DFT results

monoclinic Zn(HCO2)(OH) (#9) / r²SCAN / cell volume per atom 10 Å3/atom
rhombohedral NaLaSe2 (#166) / r²SCAN / cell volume per atom 29 Å3/atom
rock-salt nickel monoxide / r2SCAN+U / cell volume per atom 9 Å3/atom; vs expt.: volume 9.08 Å³/atom (diffraction)
ZrVO3(PO4) (P-1) / r²SCAN / cell volume per atom 18 Å3/atom
tetragonal LaPd3 (#139) / r²SCAN / cell volume per atom 19 Å3/atom; vs expt.: LaPd3 (Pm-3m): volume 18.85 Å³/atom (diffraction)
tetragonal CaCo2Si2 (#139) / r2SCAN+rVV10 / cell volume per atom 15 Å3/atom
orthorhombic ZnBe2I4Br2 (#72) / r2SCAN+rVV10 / cell volume per atom 33 Å3/atom
orthorhombic HfGe (#63) / PBEsol / cell volume per atom 18 Å3/atom
RhCuZn2 (I4/mmm) / r²SCAN / cell volume per atom 13 Å3/atom
hexagonal LaAu5 (#191) / r2SCAN+rVV10 / cell volume per atom 21 Å3/atom
trigonal Y2GeI2 (#164) / r2SCAN+rVV10 / cell volume per atom 33 Å3/atom
tetragonal YPd7As2 (#139) / r²SCAN / cell volume per atom 17 Å3/atom
hexagonal Tc6CoGe (#187) / r²SCAN / cell volume per atom 14 Å3/atom
tetragonal NaTlBi2 (#123) / r2SCAN+rVV10 / cell volume per atom 29 Å3/atom
orthorhombic NaLaCdO3 (#44) / HSE06 / cell volume per atom 15 Å3/atom
orthorhombic Lu2SiO4(CN2) (#62) / r²SCAN / cell volume per atom 14 Å3/atom
rhombohedral TiRuRhIn (#166) / r²SCAN / cell volume per atom 15 Å3/atom
hexagonal LaNiBiH2 (#194) / r²SCAN / cell volume per atom 15 Å3/atom
rhombohedral LiTe3 (#166), NM calculation / r²SCAN / cell volume per atom 28 Å3/atom; vs expt.: LiTe3 (P-3c1): volume 29.25 Å³/atom (diffraction)
tetragonal vanadium diboride (#141) / r²SCAN / cell volume per atom 8 Å3/atom; vs expt.: VB2 (P6/mmm): volume 7.93 Å³/atom (295 K, diffraction)
orthorhombic NaPd3H2 (#65) / r²SCAN / cell volume per atom 14 Å3/atom
monoclinic BaScInBr6 (#4) / r2SCAN+rVV10 / cell volume per atom 32 Å3/atom
orthorhombic Rb2YbBeI6 (#36) / r²SCAN / cell volume per atom 44 Å3/atom
tetragonal SrIr2BP (#107) / r2SCAN+rVV10 / cell volume per atom 17 Å3/atom